Calculated properties

| Crystal | Space group | Method | Mean atomic volume [A^3/atom] | experimental value |
|---|---|---|---|---|
| Ra₃Ba | Pm-3m, #221 | DFT-r2SCAN | 72.4 | - |
| TeSe₅ | C2, #5 | optB86b-vdW | 26.5 | - |
| AgZn | Pnma, #62 | DFT-r2SCAN | 15.6 | AgZn (Pm-3m): volume = 15.72 Å³/atom (diffraction) |
| LiAgB₂ | R3m, #160 | DFT-PBEsol | 11.0 | - |
| SrBi₂O₄ | I4/mmm, #139 | DFT-HSE06 | 18.7 | - |
| Li₁₀Sc₃TeBr₁₇ | I-4c2, #120 | DFT-r2SCAN | 25.1 | - |
| Tl₂La₂SnTe₅ | Cm, #8 | r²SCAN+rVV10 | 36.1 | - |
| Cs₂CaSiO₄ | Pca2₁, #29 | DFT-r2SCAN | 19.5 | - |
| Li₂TaH₅ | R-3m, #166 | DFT-r2SCAN | 8.0 | - |
| CaCu₂Au₃ | P6/mmm, #191 | DFT-r2SCAN | 18.5 | - |
| NiTiS₂ | P3m1, #156 | DFT (LDA) | 14.6 | - |
| AuTiTe₅ | Cmcm, #63 | r²SCAN+rVV10 | 30.5 | - |
| PdAg₅CdIn | P4/mmm, #123 | DFT-r2SCAN | 17.7 | - |
| HfZrN | Cmmm | DFT-r2SCAN | 15.8 | - |
| K₃OBr | C2/m, #12 | vdW-DF-cx | 29.5 | - |
| KGe₃P | P3m1, #156 | DFT-r2SCAN | 24.9 | - |
| Mg7Ge4 | P-43m | DFT-r2SCAN | 23.2 | - |
| MgCu₂Si | P6₃/mmc, #194 | DFT-r2SCAN | 14.2 | - |
| BeSO4 | P-43n | r²SCAN+rVV10 | 14.2 | BeSO4 (I-4): volume = 11.59 Å³/atom (diffraction) |
| ordered Rb₀.₅Na₀.₅NbS₂ | P-3m1, #164 | DFT-r2SCAN | 19.5 | - |
| CaY₂O₃Te | P4₂/mnm, #136 | DFT-r2SCAN | 19.1 | - |
| Ca₃Ir₄Ga₄ | I-43m, #217 | DFT-r2SCAN | 20.1 | - |
| NaGaI₄ | I-4, #82 | r²SCAN+rVV10 | 43.4 | - |
| KTaN₂ | Pna2₁, #33 | DFT-r2SCAN | 18.5 | - |
| K₂NaCoF₆ | Immm, #71 | r²SCAN+U | 14.0 | - |
| Cs₄BaAs₂ | P4₂/mcm, #132 | r²SCAN+rVV10 | 42.4 | - |
| AcB₆ | Im-3m, #229 | DFT-r2SCAN | 10.2 | - |
| Cs₂NaSbF₆ | Fm-3m, #225 | r²SCAN+rVV10 | 18.2 | - |
| La3Mg2Ag3Cd | Amm2 | DFT-r2SCAN | 26.0 | - |
| CaGa2N2 | P63/mmc | DFT-HSE06 | 13.2 | - |
| CsGaOBr₂ | Pbcm, #57 | DFT-r2SCAN | 29.6 | - |
| NH₄InBr₂ | Pmm2, #25 | r²SCAN+rVV10 | 15.8 | - |